AM05 run on BaSr2Ti3O9 (P-3m1), neutral Ti vacancy (site 1 of 2), 30-atom cell finished: calculated largest gap near EF = 1.318 eV, calculated energy gap between occupied and unoccupied states = 0.000 eV
HSE03 run on Y2TaNbO8 (C2) finished: calculated largest gap near EF = 4.959 eV, calculated energy gap between occupied and unoccupied states = 4.959 eV
HSE06 run on Ge4S7Se (R3m) finished: calculated largest gap near EF = 0.752 eV, calculated energy gap between occupied and unoccupied states = 0.752 eV
optB86b-vdW+U run on wurtzite AlP (P63mc), Zn-on-Al substitution, 1 in every 18 substituted finished: calculated largest gap near EF = 1.913 eV, calculated energy gap between occupied and unoccupied states = 0.000 eV; vs observed: undoped AlP (F-43m): band gap = 2.5 eV